Computed values

tetragonal Be12Pt [No. 139], +2.25% uniaxial deformation along [001], cell otherwise fixed by PBEsol → DOS near E_F (about ±0.4 eV) 0.155 states/eV per atom
cubic Se [No. 221], (001) in-plane biaxial strain of +2.4% by MACE-MPA-0 (machine-learned potential) → volume per atom 24.0 Å^3/atom; vs measured: unstrained Se (P21/c): volume = 30.13 Å³/atom (diffraction)
Ti5NbN6 [C2/m], +3% biaxial strain in the (001) plane by PBEsol → unit-cell parameter a 10.23 Å, unit cell dimension b 3.085 Å, c-axis lattice parameter 8.437 Å, mass per unit volume 5.812 g/cm^3, avg. NN distance r_NN 2.098 Å, smallest first-neighbour distance of niobium 2.153 Å
tetragonal GeSiO4 [No. 109] by HSE06@PBE → theoretical band gap E_g 4.59 eV
wurtzite ZnS by RPBE+U → volume per atom 20.2 Å^3/atom; vs measured: volume = 19.81 Å³/atom (diffraction)
Ru2P [Pnma], +1% biaxial strain in the (001) plane, other dimensions held by SevenNet-l3i5 (machine-learned potential) → E(ε) − E(0) 3.652 meV atom⁻¹, mean in-plane normal stress in the tension-positive convention 4.232 GPa
tetragonal HfZrO4 [No. 115] by r²SCAN → CBM effective mass 0.92 m_e
trigonal Zr2GeSiO8 [No. 143], ε_[11-20] = +1.5%, uniaxial by PBEsol → unit-cell parameter a 5.862 Å, c-axis lattice parameter 9.635 Å, mass per unit volume 2.358 g/cm^3, avg. NN distance r_NN 1.728 Å, smallest first-neighbour distance of germanium 1.741 Å, distance from germanium to the furthest atom in its first coordination sphere 1.741 Å
trigonal PbSiGe2 [No. 156], ε_[11-20] = -2.25%, uniaxial by PBEsol → volume per atom 25.7 Å^3/atom
cubic CsSnBr3 by PBE+D3(BJ) → lowest zone-center optical phonon frequency (negative if imaginary) 16.67 cm-1
tetragonal BaSrPb2O6 [No. 123] by SevenNet-0 (machine-learned potential) (remark: without LO-TO splitting) → highest phonon wavenumber at q = 0 (without LO–TO splitting) 587 cm-1
orthorhombic NbW3Se8 [No. 44] by optB88-vdW → theoretical band gap E_g 0.00 eV
CoCuSn2 [P-3m1], -2.4% biaxial strain in the (11-20) plane, other dimensions held by PBEsol → avg. NN distance r_NN 2.497 Å, smallest first-neighbour distance of copper 2.461 Å, distance from copper to the furthest atom in its first coordination sphere 2.626 Å
Mg2Zn3O5 [Imm2], -4.5% uniaxial strain along [100] by PBEsol → unit-cell parameter a 3.098 Å, unit cell dimension b 16.07 Å, c-axis lattice parameter 4.688 Å, mass per unit volume 4.622 g/cm^3, avg. NN distance r_NN 1.960 Å, smallest first-neighbour distance of oxygen 1.950 Å
tetragonal AlBN2 [No. 115], (100) in-plane biaxial strain of -1% by HSE06@PBE → theoretical band gap E_g 4.33 eV
hexagonal ReWTe4 [No. 187] by rev-vdW-DF2 → DOS near E_F (about ±0.2 eV) 0.575 states/eV per atom